Computed values

Crystal  Space group  System  Functional  Remark  Result  observed
rhombohedral In4Ga3P7  #160  -  PBE+D3  doubtful: it includes the strain energy of another functional's geometry  formation energy -0.30 eV/atom  -
hexagonal B2NP  #187  -  PET-MAD-S 1.6+D3(BJ) (machine-learned potential)  -  bulk modulus 103 GPa  -
orthorhombic BTO  #38  +2.4% biaxial strain in the (001) plane, other dimensions held  DFT (PBEsol)  -  softest optical mode frequency at q = 0 (negative if unstable) -212.9 cm-1; direction-averaged optical dielectric constant 5.806; static refractive index n(0) averaged over directions 2.410  unstrained BaTiO3 (P4mm): electronic permittivity = 5.8 (from n squared); unstrained BaTiO3 (orthorhombic, Amm2): refractive index = 2.395 (at 589 nm, least principal value)
hexagonal gadolinia  -  -0.5% biaxial strain in the (0001) plane  DFT (PBEsol)  -  magnetic moment 2.80 μB per atom  -
Cd7S4Se3  R3m  -  DFT (PBEsol)  -  formation energy -0.59 eV/atom  -
tetragonal GeSi2  #119  +2% uniaxial strain along [001]  DFT (PBE)  -  effective mass of electrons 0.28 mₑ  -
ZnTe  F-43m  +1% biaxial strain in the (001) plane  bond-order (force field)  -  cell volume per atom 27.6 Å^3/atom  unstrained ZnTe (F-43m): volume = 28.08 Å³/atom (diffraction)
α-quartz silicon dioxide  -  +2% biaxial strain in the (0001) plane, other dimensions held  PET-OMat-S+D3(BJ) (machine-learned potential)  -  strain-induced change in total energy 3.102 meV atom⁻¹; mean biaxial stress (tension positive) 1.931 GPa  -